Simulation summary

DFT-PBEsol predicts that MgHf2O5 [Cmcm] has a maximum first-shell bond length around magnesium of 2.263 angstrom.
SevenNet-l3i5 (machine-learned potential) predicts that Hf3TiO8 [P-4m2] has an enthalpy of formation of -3.3 eV per atom.
SevenNet-0 (machine-learned potential) gives IrSb3 [Im-3] (remark: without LO-TO splitting) a top zone-centre optical mode of 177 cm⁻¹.
DFT-PBEsol predicts that InAlSb2 [P3m1] (lattice parameters set to GaAlSb2 values) (remark: without LO-TO splitting) has a top zone-centre optical mode of 337 cm⁻¹.
DFT-PBEsol predicts that MnFe7B4 [Cmm2] ((001)-plane biaxial strain: +1.2%) has a lattice constant a of 4.183 angstrom, a cell length b of 7.168 angstrom, a cell parameter along the c axis of 6.995 angstrom, a ρ_calc of 7.744 g/cm^3, an average nearest-neighbor distance of 2.125 angstrom and a shortest center-to-vertex distance in the Mn coordination polyhedron of 2.158 angstrom.
GFN1-xTB (tight binding) predicts that W2Mo2S7Se [Pm] (-1% uniaxial deformation along [010]) has a mean atomic volume of 17 Å³/atom.
DFT-PBE predicts that LiPtF6 [R-3] has an average DOS within approximately ±0.2 eV of the Fermi level of 0.978 states/eV per atom.
WC gives Cd4CCl4 [I4/mmm] a hole effective mass (harmonic mean over directions) of 1.328 m_e.
PBE0@PBE gives a 2D sheet of Cd2SSe a theoretical lowest direct band-gap energy E_dir of 3.327 eV.
SCAN gives cubic perovskite PbZrO3 a theoretical band-gap energy of 2.7 eV.
rSCAN predicts that a 2D sheet of Zr2SnPtS8 has an ionization potential (IP) of 6.8 eV.
GFN1-xTB (tight binding) predicts that BN [Fmm2] has a theoretical band-gap energy of 3.8 eV. Measurements on BN (hexagonal, P63/mmc) find a band gap of 6.4 eV (approximate).
PET-OMAD-S (machine-learned potential) predicts that hcp Cu [P63/mmc] (+2% biaxial strain in the (0001) plane, other dimensions held) has a lowest zone-centre optic mode frequency (negative when imaginary) of 99.31 cm⁻¹.
MACE-MPA-0 (machine-learned potential) gives WMo [P2_1/m] a mean atomic volume of 16 Å³/atom.
DFT (LDA) predicts that TiAl [P-6m2] ((0001)-plane biaxial strain: -1%) (remark: without LO-TO splitting) has a top zone-centre optical mode of 354 cm⁻¹.
DFT-PBEsol predicts that GaP has a static relative permittivity of 13. Experimentally, it has a static permittivity of 11.1 (zincblende, 300 K).
r2SCAN+SOC predicts that HfO2 [P4_2/nmc] has a CBM effective mass of 0.95 m_e.
SevenNet-l3i5 (machine-learned potential) gives rock-salt InN [Fm-3m] a bulk modulus K of 154 GPa. Experimentally, it has a bulk modulus of 170 GPa (rocksalt).
DFT-PBEsol gives TaNbNi2Al4 [Cm] (P = 5 GPa) a lattice constant a of 8.818 angstrom, a cell length b of 3.732 angstrom, a cell parameter along the c axis of 7.500 angstrom, a ρ_calc of 7.413 g/cm^3, an average nearest-neighbor distance of 2.624 angstrom and a shortest center-to-vertex distance in the Ta coordination polyhedron of 2.647 angstrom.
PET-OMat-S (machine-learned potential) gives CsCu4As3 [P4/mmm] an enthalpy of formation of -0.1 eV per atom.
PET-MAD-S 1.6 (machine-learned potential) gives HfTiNi2Sn2 [Pmn21] (+4.5% biaxial strain in the (100) plane) a lowest zone-centre optic mode frequency (negative when imaginary) of 70.44 cm⁻¹.
GFN1-xTB (tight binding) gives InP (+0.8% uniaxial deformation along [001]) (remark: without LO-TO splitting) a top zone-centre optical mode of 332 cm⁻¹. When unstrained InP (zinc blende, F-43m) is measured, the highest zone-centre phonon is 302 cm⁻¹ (confocal micro-Raman).
DFT-PBEsol gives PbZn4S5 [I-4m2] (remark: doubtful: it includes the strain energy of another functional's geometry) an enthalpy of formation of -0.7 eV per atom.
DFT (r2SCAN) predicts that ZrSiC2 [P3m1] (-1.6% biaxial strain in the (0001) plane) (remark: without LO-TO splitting) has a top zone-centre optical mode of 850 cm⁻¹.